DFT results

1. WTa₅N₆ [No. 25]: DFT-r2SCAN average volume per atom 10.7 Å3/atom
2. tetragonal TiH₂, +1% biaxial strain in the (110) plane: DFT-PBEsol average volume per atom 7.0 Å3/atom; vs measured: unstrained TiH2 (I4/mmm): volume 7.25 Å³/atom (diffraction)
3. SrCaNF [No. 160], +0.5% biaxial strain in the (0001) plane: PET-MAD-S 1.6 (machine-learned potential) average volume per atom 17.3 Å3/atom
4. LiCo6P4 [P-6m2], -1% biaxial strain in the (11-20) plane: DFT-PBE average volume per atom 11.1 Å3/atom
5. VTaC2 [P2/m]: MACE-MPA-0 (machine-learned potential) average volume per atom 10.2 Å3/atom
6. anatase TiO₂ [No. 141]: r2SCAN+D3(BJ) average volume per atom 11.3 Å3/atom; vs measured: volume 12.01 Å³/atom (diffraction)
7. Ir₂La₂I [No. 194]: DFT-PBE average volume per atom 29.3 Å3/atom
8. Bi₂AlPbLi [No. 47], +1.2% biaxial strain in the (001) plane: DFT (LDA) average volume per atom 30.2 Å3/atom
9. Zr₂GeSiO₈ [No. 82]: PET-OMAD-S (machine-learned potential) average volume per atom 10.1 Å3/atom
10. Sn₂Cu₃Ag₃ [No. 25]: DFT-PBEsol average volume per atom 16.3 Å3/atom
11. rock-salt CaS [Fm-3m]: MACE-MPA-0 (machine-learned potential) average volume per atom 23.4 Å3/atom; vs measured: volume 23.03 Å³/atom (diffraction)
12. Sn₂ReTaS₈ [No. 25]: r2SCAN+rVV10 average volume per atom 21.0 Å3/atom
13. AuNbZrLi [No. 25]: SevenNet-l3i5 (machine-learned potential) average volume per atom 18.3 Å3/atom
14. Sn₂SeTe [No. 166]: rev-vdW-DF2 average volume per atom 29.7 Å3/atom
15. Hg₃S₂Te [No. 156]: SevenNet-0 (machine-learned potential) average volume per atom 30.2 Å3/atom
16. rock-salt ZrC: DFT-PBEsol average volume per atom 12.7 Å3/atom; vs measured: volume 12.98 Å³/atom (298 K, diffraction)
17. CdPb₅Te₆ [No. 12], -1% uniaxial strain along [100]: DFT-PBEsol average volume per atom 32.2 Å3/atom
18. Ni₃Si₂ [No. 187]: PET-OMat-S (machine-learned potential) average volume per atom 12.0 Å3/atom
19. Ta2W2CN3 [P4/mmm], at 8 GPa: PET-MAD-S 1.6 (machine-learned potential) average volume per atom 10.2 Å3/atom
20. TiGeSi [P2], at 12 GPa: PET-OMat-S (machine-learned potential) average volume per atom 13.9 Å3/atom
21. WSSe [No. 187], -1.6% biaxial strain in the (0001) plane: GFN1-xTB (tight binding) average volume per atom 17.4 Å3/atom
22. InCl [No. 139]: rev-vdW-DF2 average volume per atom 33.6 Å3/atom; vs measured: InCl (P213): volume 29.56 Å³/atom (diffraction)
23. In₇P₄As₃ [No. 8]: DFT-PBEsol average volume per atom 26.4 Å3/atom
24. K2ZnO2 [Immm]: DFT-PBEsol average volume per atom 17.4 Å3/atom
25. Ga6InN7 [R-3m], at 6 GPa: SevenNet-l3i5 (machine-learned potential) average volume per atom 10.0 Å3/atom
26. MoNbCSi [No. 156], P3m1 order with 14% unlike pairs: DFT-PBEsol average volume per atom 12.9 Å3/atom
27. Cu2ZnSnSSe3 [Cm]: PBEsol+D3(BJ) average volume per atom 21.2 Å3/atom
28. NbHf₂O₆ [No. 164]: DFT-PBEsol average volume per atom 10.4 Å3/atom
29. PbSrTi2O6 [Fm-3m]: DFT-PBEsol average volume per atom 11.9 Å3/atom
30. Li₅SbO₅ [No. 12]: DFT-r2SCAN average volume per atom 9.6 Å3/atom; vs measured: volume 9.64 Å³/atom (diffraction)
31. NiAuO₂ [No. 115]: PET-OMat-S (machine-learned potential) average volume per atom 12.9 Å3/atom
32. MgLiF₂ [No. 123], at 10 GPa: DFT-PBEsol average volume per atom 11.3 Å3/atom